{"formula": "Sr₂CrNbO₆", "sg": "C2/m", "case": "opposite spins on successive (001) layers", "xc": "mTASK", "maximum site-projected spin moment [μB]": 2.971}
{"formula": "Ba₂VO₃", "sg": "C2/m", "xc": "PBEsol+SOC", "maximum site-projected spin moment [μB]": 2.237, "maximum magnitude of the site-projected orbital moment [μB]": 0.035}
{"formula": "CuAgBiF₈", "sg": "Cm", "case": "-2.25% [100] uniaxial strain, lateral dimensions fixed", "xc": "DFT (r2SCAN)", "maximum site-projected spin moment [μB]": 0.776}
{"formula": "Pu₂O₂S", "sg": "P3̄m1", "xc": "hybrid DFT (HSE06)", "maximum site-projected spin moment [μB]": 4.954}
{"formula": "CaReF₆", "sg": "R3̄", "xc": "DFT-LDA", "maximum site-projected spin moment [μB]": 2.159}
{"formula": "Nd₂CuO₄", "sg": "I4/mmm", "case": "P = 6 GPa", "expt.": "Nd2CuO4 (I4/mmm) at ambient pressure: ordered moment 1.3 μB (for Nd, 0.4 K, neutron diffraction)", "xc": "hybrid DFT (HSE06)", "remark": "doubtful", "maximum site-projected spin moment [μB]": 2.815}
{"formula": "MgV₅O₁₂", "sg": "C2", "case": "ε_[100] = -2%, uniaxial", "xc": "r2SCAN+rVV10", "maximum site-projected spin moment [μB]": 1.999}
{"formula": "KRuO3", "sg": "P21/c", "case": "+0.5% biaxial strain in the (001) plane", "xc": "DFT (PBEsol)", "remark": "doubtful: the cell isn't fully relaxed", "maximum site-projected spin moment [μB]": 0.109, "energy relative to the unstrained structure [meV per atom]": -0.230, "mean in-plane normal stress in the tension-positive convention [GPa]": 0.546}
{"formula": "Ca₃CoO", "sg": "Pm3̄m", "case": "↑↑↓", "xc": "HISS", "maximum site-projected spin moment [μB]": 2.152}
{"formula": "Cu₂NiSnO₄", "sg": "P2/m", "case": "magnetic moments in a 90° spiral", "xc": "hybrid DFT (HSE06)", "maximum site-projected spin moment [μB]": 1.701, "energy relative to the FM-initialized state [meV per Ni atom]": -0.732}
{"formula": "HgMnSeTe", "sg": "P4̄m2", "xc": "LAK", "remark": "not the ground state", "maximum site-projected spin moment [μB]": 4.448}
{"formula": "FeMnO₃", "sg": "P2₁/m", "case": "P = 12 GPa", "xc": "MGGAC", "maximum site-projected spin moment [μB]": 3.827}